DFT results

VPbO3 (space group P4mm) (biaxially strained by +0.8% in the (110) plane) was studied in PET-OMat-S (machine-learned potential), where its volume equals 14.8 Å³/atom. Measurements on unstrained VPbO3 (P4mm) find a volume of 13.53 Å³/atom (300 K, diffraction).
Ga2TeSe (space group P-6m2) (at 2 GPa) was studied in PBE+D3(BJ), where its volume equals 25.8 Å³/atom.
MoNbCN (space group P3m1) (uniaxially strained by +0.5% along [0001]) was studied in r²SCAN, where its volume equals 10.5 Å³/atom.
TiRb3F7 (space group P4/mbm) (biaxially strained by +1% in the (001) plane) was studied in GGA-PBE, where its volume equals 19.1 Å³/atom. Experiment gives unstrained TiRb3F7 (P4/mbm) a volume of 18.28 Å³/atom (diffraction).
Within GGA-PBEsol, 27R-silicon carbide (uniaxially strained by +3% along [0001]) is found to have a volume of 10.6 Å³/atom. Measurements on unstrained SiC (27-layer polytype, R3m) find a volume of 10.34 Å³/atom (diffraction).
Within r²SCAN, SnSi5Ge5C (space group Pm) is found to have a volume of 20.4 Å³/atom.
Within GGA-PBE, Ga2ZnPt (space group P-3m1) is found to have a volume of 18.2 Å³/atom.
Au2LaSi2 (space group I4/mmm) was studied in r²SCAN, where its volume equals 19.6 Å³/atom. Measurements on it find a volume of 19.15 Å³/atom (diffraction).